SrPbPBr [Pmm2] by DFT-LDA → mean atomic volume 38.1 A^3/atom
SnCdPbTe₃ [P3m1] by PET-OMat-S (machine-learned potential) → VRH shear modulus G 13.34 GPa, Hill-averaged Young's modulus 35.65 GPa, elastic tensor component C11 53.09 GPa, elastic tensor component C12 28.35 GPa, elastic tensor component C13 27.77 GPa, elastic tensor component C33 51.54 GPa
ZnO2 [Pa-3] by DFT-LDA → calculated energy gap 2.21 eV; vs experiment: ZnO2 (Pa-3): band gap = 4.5 eV (nanostructure, optical measurement)
CuAl2-type FeGe₂, uniaxial [001] strain of -0.75% by DFT (r2SCAN) → DOS near EF (about ±0.2 eV) 0.399 states/eV per atom, spin polarization ratio near the Fermi energy -7.26 %, maximum site-projected spin moment 1.953 μ_B, strain-induced change in total energy 0.687 meV atom⁻¹, uniaxial stress (+ tensile, − compressive) -1.941 GPa; vs experiment: unstrained FeGe2 (I4/mcm): ordered moment = 1 μB (for Fe, 4.2 K, approximate)
InGa2Al3As6 [P3m1], -1.6% uniaxial strain along [11-20] by MACE-MPA-0+D3(BJ) (machine-learned potential) → mean atomic volume 23.6 A^3/atom
spinel Cr₂CuTe₄, noncoplanar tetrahedral spin state by DFT (PBEsol) → calculated energy gap 0.00 eV
Fe3Co4Ga2 [P-3m1] by SevenNet-l3i5 (machine-learned potential) → elastic tensor component C44 44.71 GPa, ν (Hill average) 0.385, speed of sound (longitudinal, polycrystalline) 4.897 km s⁻¹, shear sound speed (polycrystalline) 2.122 km s⁻¹, Debye temperature from elastic constants 314.1 K
RuCrSb2 [Pmc21], spins up-up-down-down by DFT (r2SCAN) → DOS near EF (about ±0.4 eV) 0.535 states/eV per atom, maximum site-projected spin moment 3.414 μ_B
Cd₆STe₅ [P3m1] by DFT (r2SCAN) → mean atomic volume 33.6 A^3/atom
Ni₂Nb₃Si₃Ge [Cm] by DFT (PBEsol) → formation energy from the elements -0.56 eV/atom
InAsS₂ [R3̄m] by MACE-MPA-0 (machine-learned potential) → formation energy from the elements -0.09 eV/atom
Sr2Ca2SbBiO [I4mm] by DFT (PBEsol) → direction-averaged hole mass mh (harmonic mean) 0.220 mₑ